First-principles data

Q: What does hybrid DFT (HSE06) give for AgCoS2 [R-3m, #166]?
A: The optical permittivity ε_opt is 9.51, the refractive index is 3.08, the Δn is 0.189, the optical reflectivity at photon energies below E_g is 0.260 and the electronic polarisability is 12.1 Å³ per formula unit.

Task: estimate the hybrid DFT (HSE06) result for hexagonal Pm2O3.
Answer: optical permittivity ε_opt 4.11, refractive index 2.03, Δn 0.038, optical reflectivity at photon energies below E_g 0.115 and electronic polarisability 9.15 Å³ per formula unit

Q: What does hybrid DFT (HSE06) give for Na2HPO4·H2O [P-1, #2]?
A: The optical permittivity ε_opt is 2.22, the refractive index is 1.49, the Δn is 0.043, the optical reflectivity at photon energies below E_g is 0.039 and the electronic polarisability is 7.58 Å³ per formula unit.

Q: What does hybrid DFT (HSE06) give for BaCe2O4 [Pnma, #62]?
A: The optical permittivity ε_opt is 4.07, the refractive index is 2.02, the Δn is 0.038, the optical reflectivity at photon energies below E_g is 0.114 and the electronic polarisability is 14.8 Å³ per formula unit.

Task: estimate the hybrid DFT (HSE06) result for NbVO4 [P2/c, #13].
Answer: optical permittivity ε_opt 5.46, refractive index 2.34, Δn 0.122, optical reflectivity at photon energies below E_g 0.160 and electronic polarisability 9.36 Å³ per formula unit

Task: estimate the hybrid DFT (HSE06) result for InAl3(BO3)4 [R32].
Answer: optical permittivity ε_opt 3.11, refractive index 1.76, Δn 0.088, optical reflectivity at photon energies below E_g 0.076 and electronic polarisability 17.3 Å³ per formula unit

Task: estimate the hybrid DFT (HSE06) result for BGO (Bi4Ge3O12).
Answer: optical permittivity ε_opt 3.97, refractive index 1.99, Δn 0.000, optical reflectivity at photon energies below E_g 0.110 and electronic polarisability 34.8 Å³ per formula unit
When Bi4Ge3O12 (I-43d) is measured, the electronic permittivity is 4.33 (at room temperature, by infrared reflectivity, on a single crystal) and the refractive index is 2.15 (mean index).

Task: estimate the r2SCAN+U and HSE06 result for BaCaNiF6 [P-31c, #163].
Answer: optical permittivity ε_opt 2.08, ε_ion 7.72, refractive index 1.44, Δn 0.012, optical reflectivity at photon energies below E_g 0.033 and electronic polarisability 9.53 Å³ per formula unit

Q: What does r2SCAN+U and HSE06 give for pyrochlore Mn2In2O7?
A: The optical permittivity ε_opt is 6.44, the ε_ion is 13.8, the refractive index is 2.54, the Δn is 0.000, the optical reflectivity at photon energies below E_g is 0.189 and the electronic polarisability is 17.7 Å³ per formula unit.

Task: estimate the hybrid DFT (HSE06) result for Yb(OH)2Cl [P21/m, #11].
Answer: optical permittivity ε_opt 3.29, refractive index 1.81, Δn 0.073, optical reflectivity at photon energies below E_g 0.084 and electronic polarisability 7.00 Å³ per formula unit

Task: estimate the hybrid DFT (HSE06) result for MnSn(PO4)2 [P21/m, #11].
Answer: optical permittivity ε_opt 2.88, refractive index 1.70, Δn 0.034, optical reflectivity at photon energies below E_g 0.067 and electronic polarisability 13.6 Å³ per formula unit

Task: estimate the hybrid DFT (HSE06) result for CaMn2O4 marokite.
Answer: optical permittivity ε_opt 4.81, refractive index 2.19, Δn 0.120, optical reflectivity at photon energies below E_g 0.140 and electronic polarisability 10.2 Å³ per formula unit
In the lab, CaMn2O4 (Pbcm) shows a refractive index of 2.42 (marokite, single crystal, at 589 nm, greatest principal value, approximate value).

Task: estimate the hybrid DFT (HSE06) result for BiCuO3 [Pnma].
Answer: optical permittivity ε_opt 6.52, refractive index 2.55, Δn 0.361, optical reflectivity at photon energies below E_g 0.191 and electronic polarisability 11.2 Å³ per formula unit

Task: estimate the DFT (r2SCAN) result for CdSbS2Cl [Pnma, #62].
Answer: optical permittivity ε_opt 7.07, ε_ion 24.5, refractive index 2.66, Δn 0.514, optical reflectivity at photon energies below E_g 0.206 and electronic polarisability 19.1 Å³ per formula unit

Q: What does hybrid DFT (HSE06) give for SrRuF6 [P-1, #2]?
A: The optical permittivity ε_opt is 2.61, the refractive index is 1.62, the Δn is 0.073, the optical reflectivity at photon energies below E_g is 0.056 and the electronic polarisability is 8.58 Å³ per formula unit.

Q: What does r2SCAN and r2SCAN+rVV10 give for Re2O5(SO4)2 [Pba2, #32]?
A: The optical permittivity ε_opt is 3.21, the ε_ion is 5.42, the refractive index is 1.79, the Δn is 0.189, the optical reflectivity at photon energies below E_g is 0.080 and the electronic polarisability is 23.9 Å³ per formula unit.

Q: What does hybrid DFT (HSE06) give for Ba2Sr2Bi2Se [I4/mmm, #139]?
A: The optical permittivity ε_opt is 9.16, the refractive index is 3.03, the Δn is 0.136, the optical reflectivity at photon energies below E_g is 0.253 and the electronic polarisability is 51.0 Å³ per formula unit.

Task: estimate the r2SCAN and r2SCAN+rVV10 result for HgGeS [P3m1, #156].
Answer: optical permittivity ε_opt 11.1, ε_ion 2.24, refractive index 3.33, Δn 0.497, optical reflectivity at photon energies below E_g 0.289 and electronic polarisability 13.8 Å³ per formula unit

Q: What does DFT (r2SCAN) give for BaTiV2O8 [C2/m, #12]?
A: The optical permittivity ε_opt is 4.15, the ε_ion is 16.2, the refractive index is 2.04, the Δn is 0.164, the optical reflectivity at photon energies below E_g is 0.117 and the electronic polarisability is 22.5 Å³ per formula unit.

Q: What does hybrid DFT (HSE06) give for raspite (PbWO4) [P21/c]?
A: The optical permittivity ε_opt is 4.44, the refractive index is 2.11, the Δn is 0.050, the optical reflectivity at photon energies below E_g is 0.127 and the electronic polarisability is 11.6 Å³ per formula unit.
When PbWO4 (P21/c) is measured, the refractive index is 2.27 (raspite, at 589 nm). When PbWO4 (I41/a) is measured, the electronic permittivity is 4.3 (single crystal, in the basal plane, 293 K, infrared reflectivity oscillator fit). When PbWO4 (stolzite, I41/a) is measured, the size of the birefringence is 0.08 (at 589 nm).

Q: What does DFT (r2SCAN) give for YScO3 [Ibca, #73]?
A: The optical permittivity ε_opt is 4.02, the ε_ion is 12.0, the refractive index is 2.00, the Δn is 0.013, the optical reflectivity at photon energies below E_g is 0.112 and the electronic polarisability is 8.01 Å³ per formula unit.

Task: estimate the DFT (r2SCAN) result for Ag2InGaO4 [P-3m1, #164].
Answer: optical permittivity ε_opt 5.35, ε_ion 4.69, refractive index 2.31, Δn 0.082, optical reflectivity at photon energies below E_g 0.157 and electronic polarisability 15.1 Å³ per formula unit

Task: estimate the DFT (r2SCAN) result for Li5AlS4 [P21/m].
Answer: optical permittivity ε_opt 3.98, ε_ion 8.07, refractive index 1.99, Δn 0.045, optical reflectivity at photon energies below E_g 0.110 and electronic polarisability 19.8 Å³ per formula unit

Q: What does hybrid DFT (HSE06) give for Zn3Ga2Se6 [R3, #146]?
A: The optical permittivity ε_opt is 6.17, the refractive index is 2.48, the Δn is 0.036, the optical reflectivity at photon energies below E_g is 0.181 and the electronic polarisability is 39.8 Å³ per formula unit.

Task: estimate the hybrid DFT (HSE06) result for PbFCl-type GdOCl.
Answer: optical permittivity ε_opt 3.97, refractive index 1.99, Δn 0.060, optical reflectivity at photon energies below E_g 0.110 and electronic polarisability 6.22 Å³ per formula unit

Q: What does r2SCAN and r2SCAN+rVV10 give for Cs2PdBi2 [Cmcm, #63]?
A: The optical permittivity ε_opt is 9.24, the ε_ion is 4.36, the refractive index is 3.04, the Δn is 0.567, the optical reflectivity at photon energies below E_g is 0.255 and the electronic polarisability is 34.9 Å³ per formula unit.

Q: What does DFT (r2SCAN) give for Ca4DyO(BO3)3 [Cm, #8]?
A: The optical permittivity ε_opt is 3.03, the ε_ion is 7.17, the refractive index is 1.74, the Δn is 0.037, the optical reflectivity at photon energies below E_g is 0.073 and the electronic polarisability is 21.4 Å³ per formula unit.

Task: estimate the DFT (r2SCAN) result for Sn2P2S6 [P21/c, #14].
Answer: optical permittivity ε_opt 7.11, ε_ion 25.2, refractive index 2.67, Δn 0.237, optical reflectivity at photon energies below E_g 0.207 and electronic polarisability 38.5 Å³ per formula unit
When Sn2P2S6 (Pc) is measured, the refractive index is 2.8 (single crystal, at 1313 nm).

Q: What does DFT (r2SCAN) give for Sr3SiO5 [P4/ncc, #130]?
A: The optical permittivity ε_opt is 3.21, the ε_ion is 9.79, the refractive index is 1.79, the Δn is 0.006, the optical reflectivity at photon energies below E_g is 0.080 and the electronic polarisability is 13.2 Å³ per formula unit.
Experiment gives Sr3SiO5 (P4/ncc) a refractive index of 1.785 (at 589 nm, least principal value).

Q: What does DFT (r2SCAN) give for Er(SeO3)F [P21/c, #14]?
A: The optical permittivity ε_opt is 3.42, the ε_ion is 6.99, the refractive index is 1.85, the Δn is 0.149, the optical reflectivity at photon energies below E_g is 0.089 and the electronic polarisability is 8.37 Å³ per formula unit.

Q: What does r2SCAN+U and HSE06 give for Mn2Pd3O8 [C2/m]?
A: The optical permittivity ε_opt is 7.21, the ε_ion is 4.82, the refractive index is 2.69, the Δn is 0.496, the optical reflectivity at photon energies below E_g is 0.209 and the electronic polarisability is 24.6 Å³ per formula unit.

Q: What does hybrid DFT (HSE06) give for Bi2O3 [Pbcn, #60]?
A: The optical permittivity ε_opt is 5.16, the refractive index is 2.27, the Δn is 0.213, the optical reflectivity at photon energies below E_g is 0.151 and the electronic polarisability is 12.2 Å³ per formula unit.
As measured, Bi2O3 (monoclinic, P21/c) has a refractive index of 2.45 (at 589 nm, only one index listed).